Calculated properties

Formula	Space group	System	Theory	Remark	Result	observed
MnFePtNi	Pmmm	+1% isotropic strain within the (100) plane	DFT (PBEsol)	not the ground state	net spin moment 1.41 μ_B/atom	-
Sc₂InGaO₆	R3	+1.5% isotropic strain within the (0001) plane	r2SCAN+rVV10	doubtful	hole effective mass (harmonic mean over directions) 2.418 mₑ	-
HfZr3Ru2N6	P-3m1	-	DFT (PBE)	-	atomic volume 12.0 Å^3/atom	-
CdZn₅S₃Se₃	Cm	+1.5% isotropic strain within the (100) plane	DFT (LDA)	-	atomic volume 21.4 Å^3/atom	-
AlNi	R3̄m	-	MS2	doubtful	mean Fermi velocity ⟨vF⟩ 6.369 10⁵ m/s	-
CuSnO₂	-	atomically thin sheet	DFT (PBE)	-	mean density of states in a window of roughly ±0.2 eV centred on EF 0.220 states/eV per atom	-
Co	Fm-3m	-	DFT (PBE)	-	mean density of states in a window of roughly ±0.2 eV centred on EF 1.179 states/eV per atom; mean Fermi velocity ⟨vF⟩ 3.729 10⁵ m/s; spin polarization P close to the Fermi level -73.56 %; Voigt–Reuss–Hill shear modulus 102.0 GPa; polycrystalline Young's modulus (Hill) 263.4 GPa; elastic constant C11 291.0 GPa	Young's modulus 199.7 GPa (β (fcc), 298 K), C11 225 GPa (298 K); Co (P63/mmc): shear modulus 75 GPa
PtNi₃Si₄	Pm	+0.5% isotropic strain within the (001) plane	DFT (PBE)	-	mean density of states in a window of roughly ±0.2 eV centred on EF 0.304 states/eV per atom; strain energy 0.539 meV per atom; mean in-plane stress σ∥ (positive = tensile) 1.345 GPa	-
O3-LiCoO₂	-	-	GW (G0W0@PBEsol)	-	calculated Eg 1.84 eV	-
BN	P-6m2	at 0.5 GPa	GW (G0W0@PBE)	-	calculated direct band gap 6.062 eV	BN (hexagonal (layered), P63/mmc): smallest direct gap 6.42 eV (film, 300 K, photocurrent excitation spectroscopy)
MgHgZn₂Te₄	P4̄m2	-	hybrid DFT (HSE06)	-	calculated direct band gap 1.574 eV	-
Ba₂AlTaO₆	Fm3̄m	-	LAK	-	calculated direct band gap 4.214 eV	-
Ba₂SrHf₃O₉	P4/mmm	-	hybrid DFT (HSE06)	-	calculated Eg 5.17 eV	-
Ge5C3	P3m1	-	DFT (PBEsol)	-	mass density 5.629 g cm⁻³; nearest-neighbor distance averaged over all atoms 2.035 angstrom; lattice parameter along the a axis 3.166 angstrom; lattice constant c 13.57 angstrom; average of the 4 shortest interatomic distances from the C site 1.962 angstrom	-
HfTi₄N₅	Immm	under an applied pressure of 4 GPa	DFT (PBE)	-	mean density of states in a window of roughly ±0.2 eV centred on EF 0.408 states/eV per atom	-
TiSeTe	-	atomically thin sheet, cell parameters taken from HfSeTe	PBEsol+SOC	doubtful	mean density of states in a window of roughly ±0.2 eV centred on EF 0.288 states/eV per atom	-